With DFT (r2SCAN), we obtain for ZrPdSb (space group Pnma) a volume per atom of 19.7 Å3/atom. In experiments on it, the volume is 19.17 Å³/atom (diffraction).

Calculations on CoPt2Ni3 (space group Cm, no. 8) with DFT-PBEsol yield a volume per atom of 12.2 Å3/atom.